Calculated properties

rhombohedral Nb₅C₄N [R3̄m] was studied in OFR2, where its E_f equals -0.8 eV per atom.
C9H6FNO3Te [P-1] was studied in rVV10, where its compression modulus equals 16 GPa.
Within r2SCAN, cubic CrRuFeAl [F4̄3m] is found to have a volume of 13 Å³ per atom.
AgCuO [P21/m] was studied in r2SCAN, where its volume equals 15 Å³ per atom.
Within rVV10, a two-dimensional crystal of AuF (fixed TlF cell) is found to have an ionization energy of 7.0 eV.
trigonal SrRuTeO₆ [P3̄1c] was studied in N12, where its net spin moment equals 0.2 μB per atom.
Within HSE06, ZnSiO₃ ilmenite (under biaxial strain of +2% in the (101̄0) plane, other dimensions fixed) (remark: doubtful) is found to have a directionally averaged hole effective mass (harmonic mean) of 1.614 m_e.
Na2Nb2Se3Te [P3m1] was studied in PBEsol, where its compression modulus equals 63 GPa.
MgCd2Zn2O5 [I-4m2] (+1.6% biaxial strain in the (001) plane) was studied in r2SCAN+rVV10, where its median of the energy distribution of optical transitions equals 6.155 eV.
orthorhombic Na₂CdBr₄ [Cmmm] (uniaxial strain ε = -0.75% along [001]) was studied in r2SCAN, where its effective mass of electrons equals 0.39 m_e.
rhombohedral VS₂H [R3m] was studied in rVV10 (remark: without LO-TO splitting), where its top zone-centre optical mode equals 1221 cm⁻¹.
cubic ordered RbCd₀.₅Zn₀.₅F₃ [Fm3̄m] was studied in PET-MAD-S 1.6 (machine-learned potential), where its arithmetic mean of the Voigt and Reuss shear moduli equals 31.66 GPa, its Hill-averaged Young's modulus equals 82.89 GPa, its elastic constant C11 equals 125.8 GPa, its elastic constant C12 equals 45.72 GPa, its elastic constant C44 equals 27.03 GPa and its Poisson's ratio νH in the Hill approximation equals 0.309.
Within PBEsol, rhombohedral YCuAl₄Ge₂ [R3̄m] is found to have a compression modulus of 88 GPa.
Within PBEsol, monoclinic Sc₃CoRh₂Pt₆ [C2/m] (under biaxial strain of -3.6% in the (001) plane, other dimensions fixed) is found to have a net spin moment of 0.1 μB per atom.
Experimentally, Cu3SbSe4 (I-42m) has a volume of 22.59 Å³/atom (diffraction). Within PET-OMat-S (machine-learned potential), orthorhombic Cu₃SbSe₄ [Pmm2] is found to have a volume of 23 Å³ per atom.
Within OFR2, rhombohedral LaRu₂FeO₆ [R3] ((0001) plane strained biaxially by +2.4%) is found to have a density of states within about 0.2 eV of the Fermi energy of 0.962 states/eV per atom, a spin polarization ratio near the Fermi energy of 2.38 % and a largest local spin magnetic moment μ_spin of 3.727 μ_B.